Simulation summary

According to DFT (LDA), Sn4S5Se3 (Cm) (-4.5% biaxial strain in the (100) plane) has a V/N of 22.3 Å^3/atom.

At the DFT-r2SCAN level, 33R-SiC (R3m) shows a V/N of 10.3 Å^3/atom. When SiC (P3m1) is measured, the volume is 10.34 Å³/atom (diffraction).